| Crystal | Space group | Case | expt. | Functional | Remark | Result |
|---|---|---|---|---|---|---|
| InGaPAs | Pmm2 | -0.8% biaxial strain in the (001) plane | - | GLLB-SC | - | calculated minimum direct band gap 0.874 eV |
| C1 O2 Sn6 | P-31m | - | - | PBEsol | - | lowest zone-centre optic mode frequency (negative when imaginary) -245.9 cm^-1 |
| F6 Sn1 Tl2 | Fm-3m | - | - | HSE06 | - | calculated bandgap energy 5.65 eV |
| Hf3NbC2N2 | R3m | - | - | PBEsol | - | heat of formation -1.34 eV atom⁻¹ |
| Au2 Nb1 | P6/mmm | under biaxial strain of +3% in the (0001) plane, other dimensions fixed | - | PBEsol | - | N(E) within ~0.2 eV of EF 0.335 states/eV per atom; total energy per atom referenced to zero strain 42.86 meV per atom; ⟨σ∥⟩ (tension positive) 12.70 GPa |
| Al3 Co3 Ta1 W1 | Pmm2 | - | - | EAM (force field) | without LO-TO splitting | ω_max(Γ) 315 cm^-1 |
| K2 S4 Sr1 Zn2 | C2/m | - | - | GW (G₀W₀@PBE) | - | calculated bandgap energy 3.59 eV |
| Mg2SiO4 | C2/m | - | - | TPSS | - | direction-averaged hole mass mh (harmonic mean) 4.017 m_e; 50th-percentile optical transition energy 12.07 eV |
| Fe14 Mn1 Si1 | Cmmm | uniaxially strained by +1.5% along [100] | - | PET-OMat-S (machine-learned potential) | - | total energy per atom referenced to zero strain 1.085 meV per atom; uniaxial normal stress (compression negative) 2.016 GPa |
| Co2 Ga1 Pd8 | C2/m | - | - | r2SCAN | - | N(E) within ~0.4 eV of EF 0.721 states/eV per atom; degree of spin polarisation around EF -43.41 %; largest on-site spin moment 2.213 Bohr magnetons |
| Cu2 Ge1 Se3 | Cc | +2.4% shear deformation between [100] and [010] | unstrained Cu2 Ge1 Se3 (Cc): band gap = 0.81 eV (300 K, optical absorption edge) | r2SCAN | doubtful: the gap is so narrow that the bands may be crossed or inverted | calculated bandgap energy 0.07 eV |
| Hg4 Mn1 Se4 Te1 | I-4 | - | - | PET-OMat-S (machine-learned potential) | - | average volume per atom 30.7 A^3/atom |
| Pb4 S3 Te1 | C2/m | - | - | PBEsol | doubtful | electron effective mass m* 0.12 m_e |
| Fe3C | P6322 | - | - | MS0 | - | N(E) within ~0.2 eV of EF 0.522 states/eV per atom; degree of spin polarisation around EF -17.03 %; largest on-site spin moment 2.198 Bohr magnetons |
| Co1 Mn1 Pd2 | I4/mmm | - | - | PBEsol | - | longitudinal wave velocity of the polycrystalline aggregate 5.372 km/s; shear sound speed (polycrystalline) 2.878 km/s; elastic-constant Debye temperature TD 403.5 K |
| K6O2ClBr | Cmmm | - | - | TASK | - | calculated minimum direct band gap 3.862 eV |
| Cd2 Se3 Te1 Zn2 | P3m1 | - | - | BEEF-vdW | - | heat of formation -0.56 eV atom⁻¹ |
| As2 In5 P2 Sb1 | C2 | - | - | GAM | - | heat of formation -0.07 eV atom⁻¹ |
| Al5 As1 Ga3 P7 | R3m | (0001) in-plane biaxial strain of +1.5% | - | r2SCAN | - | direction-averaged hole mass mh (harmonic mean) 0.326 m_e; total energy per atom referenced to zero strain 5.534 meV per atom; ⟨σ∥⟩ (tension positive) 2.858 GPa |
| F2 O6 P2 Zr1 | P-3m1 | - | - | HSE06+D3(BJ) | doubtful | direction-averaged hole mass mh (harmonic mean) 2.113 m_e |
| Au5 Zn3 | P4/mmm | - | - | r2SCAN | - | cell length a 3.238 Å; c-axis lattice parameter 12.30 Å; crystal density 15.21 g/cm^3; average nearest-neighbor distance 2.695 Å; minimum distance from Au to its nearest neighbors 2.676 Å; first-shell Au bond distance (max.) 3.241 Å |
| Cl10 H6 Pb4 Si4 | P-1 | uniaxially strained by -1.2% along [100] | - | r2SCAN+D3(BJ) | doubtful | direction-averaged hole mass mh (harmonic mean) 5.249 m_e |
| Al1 Ga1 Mo4 W2 | P-1 | P-1 configuration | - | SevenNet-0 (machine-learned potential) | - | heat of formation -0.21 eV atom⁻¹ |
| Br3 Co1 H4 N1 | P63 | - | - | PBEsol+DMFT | - | highest long-lived on-site d-electron moment in the paramagnetic (PM) phase 2.917 Bohr magnetons; maximum equal-time d-shell moment 2.933 Bohr magnetons |